First-principles data

Crystal & Symmetry & System & Method & Remark & Result & measured \\
\hline
trigonal Te & P3121 & at 4.5 GPa & PBE+rVV10L & without LO-TO splitting & maximum zone-center phonon frequency (no LO-TO splitting) 129 cm-1 & Te (P3221) at ambient pressure: highest zone-centre phonon = 141 cm⁻¹ (Raman at room temperature) \\
SrPtIn$_2$ & Cmcm, #63 & +4.5% [001]/[100] shear strain & PET-MAD-S 1.6 (machine-learned potential) & - & strain energy 8.259 meV/atom; τ$_{shear}$ 2.382 GPa & - \\
InGaTe2H2 & Pmm2 & - & PET-MAD-S 1.6 (machine-learned potential) & - & mean atomic volume 20 Å³ per atom & - \\
ordered Sn$_{0.25}$Si$_{0.75}$ & P$\bar{4}$m2, #115 & - & GFN1-xTB (tight binding) & - & Hill shear modulus 32.85 GPa; Hill-averaged Young's modulus 86.72 GPa; second-order elastic constant C$_{11}$ 128.4 GPa; second-order elastic constant C$_{12}$ 45.22 GPa; second-order elastic constant C$_{13}$ 64.79 GPa; second-order elastic constant C$_{33}$ 116.8 GPa & - \\